Computed values

| crystal | symmetry | lab value | theory | result |
|---|---|---|---|---|
| trigonal OsTeBr | P-3m1 | - | r²SCAN | total magnetic moment per atom 0.00 Bohr magnetons per atom |
| monoclinic ordered Ga0.5Al0.5Cl3 | Cm | - | r2SCAN+D4 | density ρ 2.22 g/cm³; E_compound − E_competing phases 31 meV/atom |
| monoclinic Cs4BSe2I3 | C2/m | - | HSE | calculated band-gap energy 4.37 eV |
| RbNbF6 | P42/mcm | - | r²SCAN | heat of formation -3.40 eV/atom |
| chalcopyrite ZnGeP2 | I-42d | smallest direct gap = 2.37 eV (chalcopyrite, 300 K, A transition, pseudodirect material), density = 4.17 g/cm³ (chalcopyrite) | HSEsol | calculated direct band gap 1.91 eV; density ρ 4.24 g/cm³; E_compound − E_competing phases -37 meV/atom |
| monoclinic CsPb3O6 | C2/m | - | r²SCAN | total magnetic moment per atom 0.00 Bohr magnetons per atom |
| CsRuO3 | P63/mmc | - | HSE | heat of formation -1.21 eV/atom |
| SrLaNi2O6 | R32 | - | r²SCAN | total magnetic moment per atom 0.10 Bohr magnetons per atom |
| orthorhombic KTcCuH9 | Amm2 | - | r²SCAN | volume 9.3 A^3/atom |
| tetragonal CsRaBi | P4/nmm | - | r2SCAN+rVV10 | heat of formation -0.80 eV/atom |
| trigonal Zr2BCl2 | P-3m1 | - | r2SCAN+rVV10 | density ρ 4.56 g/cm³; E_compound − E_competing phases -69 meV/atom; crystal binding energy relative to isolated atoms 5.84 eV/atom; D(EF) 0.22 per eV per atom |
| Au4P2S6 | C2/m | - | HSE | calculated direct band gap 0.94 eV |
| rhombohedral Li3AsSe3 | R3c | - | r²SCAN | volume 21.9 A^3/atom |
| tetragonal Li4BaTe3 | P4/mmm | - | r²SCAN | static dielectric constant κ 14.7 |
| monoclinic Ga2O3 | - | - | GGA-PBE | total magnetic moment per atom 0.00 Bohr magnetons per atom |
| galena (PbS) | Fm-3m | bulk modulus = 51 GPa (alpha, rock salt (B1), angle-dispersive powder XRD in DAC) | r2SCAN+rVV10 | bulk modulus B 61 GPa |